Simulation summary

| crystal | symmetry | case | measured | theory | remark | result |
|---|---|---|---|---|---|---|
| strontium tantalum oxide SrTa4O11 | P6_322, hexagonal | - | volume 13.05 Å³/atom (295 K, diffraction) | r2SCAN | - | cell volume per atom 13.1 Å³ per atom |
| iron hafnium zirconium oxide FeHf7Zr8O32 | I-42m, tetragonal | - | - | r2SCAN | the magnetic order is undecided | net magnetic moment μ 0.08 μB per atom |
| Cu3Au-type La3In | - | - | - | r2SCAN | - | minimum anti-site pair energy 1.15 eV |
| BaSiO3 | P4mm | - | - | r2SCAN+rVV10 | - | net magnetic moment μ 0.00 μB per atom |
| Sr16SnGe15O48 | Fm-3m, cubic | - | - | r2SCANh | - | net magnetic moment μ 0.00 μB per atom |
| Rb2Ba6Sb5HO | I4/mcm, tetragonal | - | - | r2SCAN | - | shear modulus of elasticity 16 GPa; Young's modulus 40 GPa |
| Np2IrZnGe2 | Pmc21 | (011) surface | - | RPBE | relaxed again to a c axis 10% shorter than its try's | RPBE adsorption energy of CO -1.482 eV |
| La4Si3 | I-43d | - | - | PBEsol | - | ρ 5.54 g/cm³; E_hull (compound itself excluded from the hull) 50 meV/atom; DOS at the Fermi level 0.11 per eV per atom |
| barium lanthanum oxide BaLa2O2 | I4/mmm, tetragonal | (105) surface plane | - | r2SCAN | - | E_surf 0.48 J m-2 |
| Ag2Ga2SeS3 | C2, monoclinic | Cu substituting for Ga | - | the study of a defect (r2SCAN, against HSE06's band edges, with one trapped carrier's self-interaction removed) | - | defect formation energy E_f (EF at midgap, most favorable chemical potentials) 0.77 eV; formation energy of the defect on its preferred site (Fermi level at midgap, most favourable chemical potentials) 0.77 eV |
| monoclinic Sr2SiO4 | - | - | - | HSE06 with spin-orbit coupling where it matters, over all directions | - | electron effective mass 0.43 mₑ |
| Nb4W3 intermetallic | R-3m, rhombohedral | - | - | r2SCAN | - | ρ 12.95 g/cm³; E_hull (compound itself excluded from the hull) 6 meV/atom; cohesive energy (E_coh) 7.13 eV/atom; DOS at the Fermi level 0.81 per eV per atom |
| thulium nickel arsenide TmNi3As2 | C2/m, monoclinic | - | - | r2SCAN+rVV10 | - | shear modulus of elasticity 66 GPa; Young's modulus 173 GPa |
| Sc7Hf16TiN16 | Fmmm | - | - | r2SCAN | - | ρ 10.27 g/cm³; E_hull (compound itself excluded from the hull) 131 meV/atom; cohesive energy (E_coh) 6.86 eV/atom; DOS at the Fermi level 0.42 per eV per atom |
| Hf3SiO8 | I-42m | - | - | G0W0 with the Bethe-Salpeter equation (from r2SCAN) | - | lowest direct excitonic transition energy from G₀W₀ and the Bethe–Salpeter equation 6.23 eV; theoretical excitonic binding energy entering the optical bandgap 0.94 eV |
| gallium sulfide GaS2 | C2/m, monoclinic | - | - | r2SCAN+rVV10 | - | cell volume per atom 19.4 Å³ per atom |
| MgSnBi2 intermetallic | I-42d, tetragonal | (001) surface plane | - | r2SCAN+rVV10 | - | E_surf 0.61 J m-2 |
| chalcopyrite LiGaTe2 | I-42d | neutral Ga vacancy, Ga-rich | - | r2SCAN | - | E_f 3.21 eV |
| niobium silicide Nb6Si5 | Ibam, orthorhombic | - | - | r2SCAN | - | ρ 6.71 g/cm³; E_hull (compound itself excluded from the hull) 52 meV/atom; cohesive energy (E_coh) 6.26 eV/atom; DOS at the Fermi level 0.51 per eV per atom |
| gallium aluminum oxide Ga2Al4O9 | C2/m, monoclinic | - | - | HSE06 | - | theoretical band gap 5.55 eV |
| rhodium boride Rh3B | Cmcm, orthorhombic | - | - | r2SCAN | - | maximum magnetic moment on an individual atom 0.42 Bohr magnetons; saturation magnetization 0.30 T; unsigned degree of spin polarisation at EF 4 %; FM stabilisation energy against the most favourable competing order 6 meV per magnetic atom |
| Er2GeO5 | C2/c, monoclinic | (100) surface plane | - | r2SCAN | about 0.7 eV more on a face of like energy; 4f levels left out | electron affinity χ from a semilocal functional 1.86 eV; depth of the valence band maximum below the vacuum level in semilocal DFT 6.47 eV |
| bismuth indium selenide BiInSe | Pnma, orthorhombic | (100) surface plane | - | HSE06, as a correction to r2SCAN+rVV10 | - | HSE06-calculated ionization energy (IE) 5.94 eV; HSE06 electron affinity 4.92 eV |
| YGa15As12P4 | R3m, rhombohedral | - | - | r2SCANh | - | net magnetic moment μ 0.00 μB per atom |
| lanthanum titanium nitride LaTiN2 | Pmmn, orthorhombic | (103) surface plane | - | r2SCAN | - | vacuum work function 2.92 eV |
| AlGePo | R-3m | - | - | r2SCAN+D4 | - | cell volume per atom 29.8 Å³ per atom |
| sodium titanium oxide Na2Ti4O9 | C2/m, monoclinic | - | - | r2SCAN | without LO-TO splitting | top zone-centre optical mode 942 cm^-1 |
| HfRh6Al5 intermetallic | Cmmm, orthorhombic | - | - | r2SCAN | - | theoretical band gap 0.00 eV |
| Ti5Sn2 | C2/m | - | - | r2SCAN | - | shear modulus of elasticity 59 GPa; Young's modulus 151 GPa |
| Ag2ZnSiTeS3 | Cm, monoclinic | - | - | r2SCAN | - | high-frequency dielectric constant ε∞ (r2SCAN) 6.80 |
| LaMg5Ga2 intermetallic | Amm2, orthorhombic | (010) surface plane | - | r2SCAN+rVV10 | - | vacuum work function 3.16 eV |
| yttrium nitride Y3N2 | R-3m, rhombohedral | - | - | r2SCAN | the magnetic order is undecided | maximum magnetic moment on an individual atom 0.10 Bohr magnetons; saturation magnetization 0.02 T; FM stabilisation energy against the most favourable competing order 2 meV per magnetic atom |